Simulation summary

Task: estimate the MACE-MPA-0 (machine-learned potential) result for Hg3 S2 Se1 [R3m, no. 160].
Answer: GH 13.52 GPa, isotropic Young's modulus in the Voigt–Reuss–Hill (VRH) scheme 36.82 GPa, single-crystal elastic constant C11 62.89 GPa, single-crystal elastic constant C12 37.44 GPa, single-crystal elastic constant C13 30.78 GPa and single-crystal elastic constant C33 77.41 GPa

Task: estimate the GGA-PBEsol result for Hg4 Mg3 Se2 Te5 [R3m, no. 160] (pressure: 6 GPa).
Answer: mean atomic volume 28.5 Å³/atom

Q: What does PET-MAD-S 1.6 (machine-learned potential) give for Ba1 F1 In1 Si1 [P4/nmm, no. 129]?
A: The single-crystal elastic constant C44 is 23.73 GPa, the polycrystalline Poisson's ratio ν (Hill average) is 0.281, the isotropic aggregate VP is 3.759 km/s, the S-wave velocity of the polycrystalline material is 2.073 km/s and the Debye temperature derived from elastic moduli is 238.4 K.

Q: What does LDA give for Ge1 Si5 [P2/c, no. 13] (+2% biaxial strain parallel to (001))?
A: The calculated minimum direct band gap is 0.234 eV.

Task: estimate the GW (G0W0@PBE) result for soda ash (Na₂CO₃) [P6₃/mmc, no. 194] (under biaxial strain of -1.5% in the (0001) plane, other dimensions fixed).
Answer: calculated minimum direct band gap 6.006 eV

When unstrained BaTiO3 (P4mm) is measured, the band gap is 3.2 eV.
Task: estimate the MN15 result for tetragonal perovskite BTO (under +3.6% shear between [100] and [001]).
Answer: calculated electronic band gap 5.27 eV

Q: What does r²SCAN give for Re3 Ta1 Ti1 [Fmm2, no. 42] (pressure: 5 GPa)?
A: The mean atomic volume is 15.2 Å³/atom.

Q: What does SOGGA give for Ba1 Pt1 Sr1 [P4/nmm, no. 129]?
A: The lowest zone-center optical phonon frequency (negative if imaginary) is 16.06 cm-1.

When GeO2 (P3121) is measured, the volume is 13.53 Å³/atom (diffraction).
Task: estimate the PET-MAD-S 1.6 (machine-learned potential) result for α-quartz GeO2 [P3121].
Answer: mean atomic volume 13.7 Å³/atom

Experiment gives VCo3 (P6/mmm) a volume of 11.21 Å³/atom (diffraction).
Q: What does PET-MAD-S 1.6 (machine-learned potential) give for L12 VCo₃?
A: The mean atomic volume is 10.5 Å³/atom.

When Nb (Im-3m) is measured, the volume is 18.56 Å³/atom (diffraction).
Q: What does LDA give for niobium metal (Nb) [Im3̄m, no. 229]?
A: The mean atomic volume is 17.0 Å³/atom.

Q: What does GGA-PBEsol give for Ge1 Nb3 O6 [P6₃22, no. 182]?
A: The mean density of states in a window of roughly ±0.4 eV centred on EF is 0.430 states/eV per atom.

Task: estimate the rev-vdW-DF2 result for trifluorophosphine (PF₃) [Ama2, no. 40].
Answer: mean atomic volume 16.9 Å³/atom

Task: estimate the HSE06 result for Ba2Mg4Au2ZnCd [P4mm].
Answer: formation enthalpy -0.39 eV atom⁻¹

Q: What does HSE06+D3 give for dimorphite (As4S3) [Pnma] (-0.5% biaxial strain in the (001) plane)?
A: The longest center-to-vertex distance in the S coordination polyhedron is 2.235 Å and the strain component in the direction normal to (001) is 0.846 %.

Q: What does GGA-PBEsol give for Eu1 Pd2 Si2 [P4/nmm, no. 129]?
A: The incompressibility is 124 GPa.

Task: estimate the PET-OMat-S (machine-learned potential) result for Np1 Sb1 Se1 [P4/nmm, no. 129].
Answer: formation enthalpy -0.83 eV atom⁻¹

Q: What does r²SCAN give for Ge1 S4 Sn1 [P4̄2c, no. 112] (cell parameters taken from SnGeSe₄)?
A: The GH is 10.40 GPa, the isotropic Young's modulus in the Voigt–Reuss–Hill (VRH) scheme is 25.07 GPa, the single-crystal elastic constant C11 is 26.99 GPa, the single-crystal elastic constant C12 is -0.15 GPa and the single-crystal elastic constant C13 is 12.28 GPa.

In experiments on unstrained TiSe2 (P-3m1), the refractive index is 5.92.
Q: What does MS2 give for 1T-titanium diselenide (+1.5% axial strain along [11̄00] at fixed cross-section)?
A: The reflectivity at 589 nm is 39.56 %, the n(589 nm) is 2.060, the optical constant k at λ = 589 nm is 2.066, the n(193 nm) is 1.002 and the optical constant k at λ = 193 nm is 1.556.

Q: What does r²SCAN give for Ag2 Be1 Sn1 Te4 [P1, no. 1]?
A: The mean density of states in a window of roughly ±0.4 eV centred on EF is 0.184 states/eV per atom and the total-energy difference E − E(ordered I4̄2m) is 9.541 meV per atom.

Task: estimate the rev-vdW-DF2 result for C₇H₉NO₂S [P1, no. 1] (pressure: 1 GPa).
Answer: calculated minimum direct band gap 4.092 eV

Task: estimate the GGA-PBEsol result for Lu3O4Br [P4/mmm].
Answer: mean atomic volume 16.0 Å³/atom

Task: estimate the OFR2 result for CaFeN3 [Cmcm].
Answer: mean density of states in a window of roughly ±0.2 eV centred on EF 0.618 states/eV per atom

Task: estimate the PET-OMat-S (machine-learned potential) result for CsKHgPb [Ama2].
Answer: lowest zone-center optical phonon frequency (negative if imaginary) 25.23 cm-1